Calculated properties

r²SCAN gives hexagonal V$_2$AsSe (No. 187) a calculated lowest direct bandgap of 0.27 eV.
r2SCAN+rVV10 predicts that orthorhombic AcAsS (No. 62) has a modulus of rigidity of 41 GPa and an elastic modulus of 103 GPa.
r²SCAN predicts that cubic La$_2$Ti$_3$O$_9$ (lanthanum titanium oxide) (No. 197) has a B$_0$ of 79 GPa.
HSE predicts that triclinic PdZn$_{15}$P$_{32}$ (palladium zinc phosphide) (No. 1) has a calculated energy gap of 0.54 eV.
r²SCAN gives the (001) surface of Ag2HgSnS4 (I-42m) a VBM depth below vacuum of 5.49 eV.
r2SCAN+rVV10 predicts that tetragonal AgMg$_2$AlTe$_4$ (silver magnesium aluminum telluride) (No. 121) has a cell volume per atom of 31.8 Å3/atom.
r²SCAN predicts that ilmenite-type lithium metatantalate (No. 148) has a modulus of rigidity of 40 GPa and an elastic modulus of 105 GPa. When LiTaO3 (R3c) is measured, the Young's modulus is 200 GPa (approximate value). When LiTaO3 (trigonal, R3c) is measured, the shear modulus is 92.02 GPa (298 K, Hill average of measured adiabatic single-crystal elastic constants).
r2SCAN+U predicts that Mg10Ni5Sc4O21 (C2/c) has a calculated density of 4.38 g/cm^3 and an E$_{compound}$ − E$_{competing}$ phases of 49 meV atom⁻¹.
r2SCAN+U predicts that tetragonal Cu$_7$NiO$_8$ (copper nickel oxide) (No. 123) has a modulus of rigidity of 55 GPa and an elastic modulus of 144 GPa.
HSE gives tetragonal BaTbMgFeO$_5$ (No. 99) (remark: 4f levels left out) a calculated energy gap of 3.81 eV.
r²SCAN predicts that rhombohedral KCu$_6$AlAs$_2$ (potassium copper aluminum arsenide) (No. 166) has a net magnetization of 0.00 μ_B/atom.
r²SCAN gives Pd6B (Fddd) a B$_0$ of 174 GPa.
r2SCAN+rVV10 gives trigonal K$_2$Sc$_6$Te$_9$ (potassium scandium telluride) (No. 162) a cell volume per atom of 31.0 Å3/atom.
r2SCAN+rVV10 predicts that NaBiO3 (C2/m) has a cell volume per atom of 14.8 Å3/atom. When NaBiO3 (R-3) is measured, the volume is 14.31 Å³/atom (diffraction).
r²SCAN gives monoclinic Sr-Mg-Zn compound SrMg$_6$Zn$_3$ (No. 11) a formation enthalpy of -0.10 eV per atom.
HSE predicts that rhombohedral HgBe$_3$I$_6$ (mercury beryllium iodide) (No. 148) has a calculated energy gap of 3.41 eV.